First-principles data

compound, symmetry, system, method, calculated VBM–CBM gap [eV], lab value
B4AsP3, Cm, -, MS-B86bl, 1.32, -
HfZrC, "Pmn2₁, orthorhombic", -, HSE06, 0.00, -
Hf₂VC₂, "R3̄m, rhombohedral", -, r2SCAN, 0.00, -
Nb2Rh2BiSb, P-4m2, -, PBEsol+DMFT, 0.00, -
NaHgPS₄, "I4̄, tetragonal", -, PBEsol, 2.20, -
GaAlPSb, "Pmc2₁, orthorhombic", -, HISS+SOC, 1.16, -
TiCoAgCu, "P4mm, tetragonal", -, HSE06, 0.00, -
CdHgZn₂Te₄, "I4̄, tetragonal", -, r2SCAN0, 2.17, -
Ba2Ni3S5, Cmmm, -, r2SCAN, 0.00, -
BeCd₂ZnS₄, "R3m, rhombohedral", uniaxial strain ε = +1.2% along [112̄0], DD-RSH-CAM, 3.11, -
In₃Y₂SbTe₆, "Cm, monoclinic", -, LDA, 0.22, -
moganite (SiO₂), "C2/c, monoclinic", "(100) in-plane biaxial strain of +3%, no out-of-plane cell relaxation", HSE12s, 7.84, "unstrained SiO2 (quartz, P3121): band gap = 9.0 eV (approximate)"
KAg₂VO₄, "I4̄2m, tetragonal", P = 2.5 GPa, PBEsol, 0.95, -
SrCa2As2, P-3m1, -, HSE06, 2.20, -
antiperovskite Sc₃InN, "Pm3̄m, cubic", uniaxial strain ε = -2.4% along [110], HISS, 0.00, -
BaNiF₆, "R3̄m, rhombohedral", uniaxial strain ε = -1% along [11̄00], r2SCAN0, 4.93, -
monoclinic Cu₂SiS₃, -, uniaxial strain ε = +3.6% along [001], HSE06, 2.21, unstrained Cu2SiS3 (Cc): band gap = 2.56 eV (powder)
BaB₂HfO₆, "R3̄, rhombohedral", -, HSE06, 6.70, -
Tc₂As₃P₅, "P1, triclinic", -, HSE06, 0.84, -
AgCuHgGeSe₄, "I4̄, tetragonal", (100)-plane biaxial strain: +0.5%, r2SCAN+SOC, 0.00, -
ZnO2, Pa-3, +1% biaxial strain in the (001) plane, HSE06, 4.43, "ZnO2 (Pa-3): band gap = 4.5 eV (nanostructure, optical measurement)"
CuInSiTe₄, "I4̄, tetragonal", -, TPSS, 1.03, -
Mg₂CuAlSe₄, "I4̄2m, tetragonal", -, GW (G0W0@HSE06), 2.98, -
Al₅P₃BiSb, "R3m, rhombohedral", -, HISS, 0.44, -
Cu₂GaFeTe₄, "I4̄, tetragonal", -, LDA, 0.00, -
AgP₃O₆, "P2/m, monoclinic", -, HSE06, 2.09, -
K₂Li₂PtO₄, "C2/m, monoclinic", uniaxial strain ε = -0.5% along [001], DSH, 4.80, -
cubic pyrochlore Ca₂Ta₂O₇, -, uniaxial strain ε = -1.5% along [111], B3LYP+SOC, 3.99, -
cubic Li₃Bi, "Fm3̄m, cubic", -, ωB97X, 4.12, band gap = 0.7 eV (thermal gap)
Bi2O2S, Fmmm, -, PBEsol+D3, 0.76, -
ZnCdSi₂As₄, "I4̄, tetragonal", -, PBEsol, 0.82, -
Rb₅AuO₂Te, "P4/mmm, tetragonal", fixed K₅AuO₂Te cell, r2SCAN+D3(BJ), 1.34, -